First-principles data

| crystal | space group | system | experiment | functional | remark | result |
|---|---|---|---|---|---|---|
| orthorhombic TiNiSi | - | ε_biax = +2% in the (001) plane | TiNiSi (Pnma): a = 6.148, b = 3.67, c = 7.017 Å (diffraction, on the paper's own axes) | PBE | - | a 6.282 angstrom; lattice parameter b 3.737 angstrom; lattice parameter c 6.937 angstrom; volumetric mass density 5.492 g/cm3; mean nearest-neighbour (NN) spacing 2.421 angstrom; d_min(Ni–first shell) 2.322 angstrom |
| TiMoN2 | P-6m2, no. 187 | - | - | PBEsol | - | a 2.840 angstrom; lattice parameter c 5.525 angstrom; volumetric mass density 7.394 g/cm3; mean nearest-neighbour (NN) spacing 2.136 angstrom |
| PtPd2NiSi4 | Pm, no. 6 | ε_biax = -1.5% in the (001) plane | - | PBE | - | a 5.436 angstrom; lattice parameter b 3.451 angstrom; lattice parameter c 6.085 angstrom; volumetric mass density 8.424 g/cm3; mean nearest-neighbour (NN) spacing 2.392 angstrom; d_min(Ni–first shell) 2.355 angstrom |
| La2Ag5Al | R-3m, no. 166 | - | - | PBE | - | a 5.133 angstrom; lattice parameter c 24.04 angstrom; volumetric mass density 7.664 g/cm3; mean nearest-neighbour (NN) spacing 2.927 angstrom |
| Pb2ZrSnO6 | Amm2, no. 38 | ε_biax = -2.25% in the (100) plane | - | PBEsol | - | a 4.193 angstrom; lattice parameter b 8.025 angstrom; lattice parameter c 8.116 angstrom; volumetric mass density 8.759 g/cm3; mean nearest-neighbour (NN) spacing 2.118 angstrom; d_min(O–first shell) 1.973 angstrom |
| Bi4SeTe5 | - | sheet, +1.2% uniaxial strain in its plane, at right angles to a shortest lattice vector | - | PBEsol | - | a 4.290 angstrom; lattice parameter b 7.542 angstrom; mean nearest-neighbour (NN) spacing 3.059 angstrom; thickness between the outermost atoms 7.466 angstrom; d_min(Te–first shell) 3.035 angstrom; longest Te bond length in the first coordination shell 3.201 angstrom |
| ordered Ga0.5Al0.5Sb | R3m, no. 160 | P = 3 GPa | - | PBEsol | - | a 4.272 angstrom; lattice parameter c 20.92 angstrom; volumetric mass density 5.127 g/cm3; mean nearest-neighbour (NN) spacing 2.611 angstrom; ⟨d⟩ from the Sb site to its 4 NNs 2.616 angstrom |
| Ti2IrNiSi2 | P21/m | -1.5% uniaxial strain along [001] | - | PBE | - | a 6.251 angstrom; lattice parameter b 3.783 angstrom; lattice parameter c 7.055 angstrom; volumetric mass density 8.018 g/cm3; mean nearest-neighbour (NN) spacing 2.426 angstrom; d_min(Si–first shell) 2.300 angstrom |
| MnFeCo6 | P4/mmm, no. 123 | - | - | PBEsol | doubtful | a 3.461 angstrom; lattice parameter c 6.947 angstrom; volumetric mass density 9.267 g/cm3; mean nearest-neighbour (NN) spacing 2.437 angstrom; d_min(Co–first shell) 2.433 angstrom; longest Co bond length in the first coordination shell 2.470 angstrom |
| AlPO4 | I-4, no. 82 | - | a = 4.85, c = 6.6 Å (diffraction); AlPO4 (P3121): density 2.57 g/cm³ (printed as specific gravity) | r2SCAN | - | a 4.997 angstrom; lattice parameter c 7.385 angstrom; volumetric mass density 2.196 g/cm3; mean nearest-neighbour (NN) spacing 1.562 angstrom; d_min(P–first shell) 1.527 angstrom; longest P bond length in the first coordination shell 1.527 angstrom |
| HfZr2N3 | P-3m1 | - | - | PBE | - | a 3.233 angstrom; lattice parameter c 7.941 angstrom; volumetric mass density 9.307 g/cm3; mean nearest-neighbour (NN) spacing 2.271 angstrom; d_min(Zr–first shell) 2.286 angstrom; longest Zr bond length in the first coordination shell 2.324 angstrom |
| Re | P63/mmc, no. 194 | under uniaxial strain of +1% in the [0001] direction | unstrained Re (hcp, P63/mmc): density 21.03 g/cm³ | PBE | - | a 2.769 angstrom; lattice parameter c 9.041 angstrom; volumetric mass density 20.61 g/cm3; mean nearest-neighbour (NN) spacing 2.768 angstrom; d_min(Re–first shell) 2.768 angstrom; longest Re bond length in the first coordination shell 2.769 angstrom |
| AlV3O6 | R3 | +2.4% uniaxial strain along [0001] | - | PBE | - | a 4.934 angstrom; lattice parameter c 14.14 angstrom; volumetric mass density 4.609 g/cm3; mean nearest-neighbour (NN) spacing 1.941 angstrom; d_min(Al–first shell) 1.879 angstrom; longest Al bond length in the first coordination shell 2.015 angstrom |
| Pt3IrGe2Si2 | Pm, no. 6 | - | - | PBEsol | - | a 5.588 angstrom; lattice parameter b 3.627 angstrom; lattice parameter c 6.027 angstrom; volumetric mass density 13.31 g/cm3; mean nearest-neighbour (NN) spacing 2.440 angstrom; conventional unit cell angle β 90.31 deg |
| NbMo3S8 | Imm2, no. 44 | ε_biax = +2.4% in the (010) plane | - | PBE+D3(BJ) | - | a 3.268 angstrom; lattice parameter b 23.70 angstrom; lattice parameter c 5.664 angstrom; volumetric mass density 4.825 g/cm3; mean nearest-neighbour (NN) spacing 2.425 angstrom; d_min(Nb–first shell) 2.451 angstrom |
| CoNiSi4 | R-3m, no. 166 | under uniaxial strain of +4.5% in the [0001] direction | - | PBE | - | a 3.763 angstrom; lattice parameter c 19.51 angstrom; volumetric mass density 4.787 g/cm3; mean nearest-neighbour (NN) spacing 2.336 angstrom; d_min(Ni–first shell) 2.352 angstrom; longest Ni bond length in the first coordination shell 2.434 angstrom |